How well do first-principles methods describe CaCuSb (P63/mmc)?

Volume. Calculations give 23.34 Å³/atom with MS0, 23.36 Å³/atom with r2SCAN, 23.42 Å³/atom with PET-MAD-S 1.6 (machine-learned potential), 23.65 Å³/atom with HISS, 21.8 Å³/atom with LDA, 23.64 Å³/atom with HSE06, 22.8 Å³/atom with AM05, 23.03 Å³/atom with rev-vdW-DF2, 22.54 Å³/atom with PBEsol, 23.73 Å³/atom with PBE, 23.35 Å³/atom with r2SCAN+SOC, 22.98 Å³/atom with r2SCAN+rVV10, 22.73 Å³/atom with vdW-DF-cx and 21.82 Å³/atom with PBEsol+D3. Measurements give 23.29 Å³/atom (diffraction).

Lattice constant c. Calculations give 8.052 Å with PBEsol and 8.24 Å with r2SCAN. In the lab it is 8.146 Å (diffraction) and 8.133 Å (powder XRD).

Lattice constant a. Calculations give 4.409 Å with PBEsol and 4.432 Å with r2SCAN. Measurements give 4.452 Å (powder XRD), 4.44 Å (single crystal, single-crystal X-ray photographs) and 4.451 Å (diffraction).